Calculations on MgZnO₂ (I4₁/amd) with DFT (PBEsol) yield an elastic modulus C33 of 262.4 GPa, an elastic modulus C44 of 111.3 GPa, a VRH Poisson's ratio of 0.270, a longitudinal wave velocity of the polycrystalline aggregate of 7.523 km/s, a speed of sound (shear waves, polycrystal) of 4.220 km/s and a ΘD (elastic) of 659.1 K.

Calculations on RuCu2Al3 (P4/mmm) with HSE06 hybrid DFT yield a lowest q = 0 optical phonon frequency ν_opt (minus sign if imaginary) of 117.1 cm⁻¹.

Calculations on IBr (P21/c) (at 2 GPa) with rVV10 (remark: without LO-TO splitting) yield an ω_max(Γ) of 201 cm⁻¹.

In experiments on unstrained Sn (Fd-3m), the volume is 34.19 Å³/atom (diffraction). Calculations on α-elemental tin (ε_[001] = -0.8%, uniaxial) with TM yield an atomic volume of 34.3 Å3/atom.

With r2SCAN meta-GGA, we obtain for zirconium(IV) telluride (ZrTe₂) (P2₁/m) an atomic volume of 29.8 Å3/atom.

Calculations on Ca₂Cu₃Sn (R-3m) with DFT (PBEsol) yield an elastic modulus C33 of 122.7 GPa, an elastic modulus C44 of 32.67 GPa, a direction-averaged Drude plasma frequency of 4.806 eV, a ħω_p,ab of 4.360 eV, a Drude plasma frequency for light polarized along c of 5.592 eV and a ⟨ρλ⟩ (orientational average) of 14.02 10⁻¹⁶ Ω m².

Calculations on Hf₂SiS₆ (P-31m) with rev-vdW-DF2 (remark: doubtful: the gap is so narrow that the bands may be inverted) yield a directional harmonic mean hole mass ⟨1/mh*⟩⁻¹ of 0.760 m_0.

Calculations on Ta₂Nb₂Fe (I4/mmm) with PBEsol+DMFT yield a largest persistent d-electron local moment in the paramagnet of 0.558 μ_B, a max. d-shell μ_inst of 1.843 μ_B and a quasiparticle mass renormalization of 1.404.

Experimentally, SbNbO4 (Pna21) has a volume of 13.47 Å³/atom (diffraction). Calculations on SbNbO₄ (I4₁/a) with SevenNet-0 (machine-learned potential) yield an atomic volume of 13.3 Å3/atom.

Calculations on MoPt2Ag (P4/mmm) with HSE06 hybrid DFT yield an enthalpy of formation of -0.25 eV atom⁻¹.

When KTaO3 (Pm-3m) is measured, the band gap is 3.5 eV (perovskite). Calculations on potassium metatantalate (KTaO₃) (Pm-3m) with HSE06 hybrid DFT yield a theoretical band gap of 3.47 eV.

Calculations on HgSc₂Se₂Te₂ (C2) ((001) in-plane biaxial strain of -1.5%) with r2SCAN meta-GGA yield a lowest q = 0 optical phonon frequency ν_opt (minus sign if imaginary) of 24.96 cm⁻¹, a direction-averaged optical dielectric constant of 7.150 and an orientationally averaged refractive index in the long-wavelength limit of 2.674.

In experiments on CdS (F-43m), the highest zone-centre phonon is 246 cm⁻¹ (film, 4.1 nm, 100 K, in situ resonant Raman). Calculations on CdS (P3121) with BLYP (remark: without LO-TO splitting) yield an ω_max(Γ) of 280 cm⁻¹.

In the lab, unstrained ZnSe (zinc blende, F-43m) shows a highest zone-centre phonon of 205 cm⁻¹ (powder, 300 K, Raman scattering). Calculations on rocksalt zinc monoselenide ((001) in-plane biaxial strain of +2%) with HSE03 (remark: without LO-TO splitting) yield an ω_max(Γ) of 94 cm⁻¹.

With evGW@r²SCAN, we obtain for BeCd3Te4 (I-42m) a theoretical band gap of 2.34 eV.

Calculations on TaNbPt₂S₆Se₂ (Cm) with rVV10 yield a bulk modulus K of 49 GPa.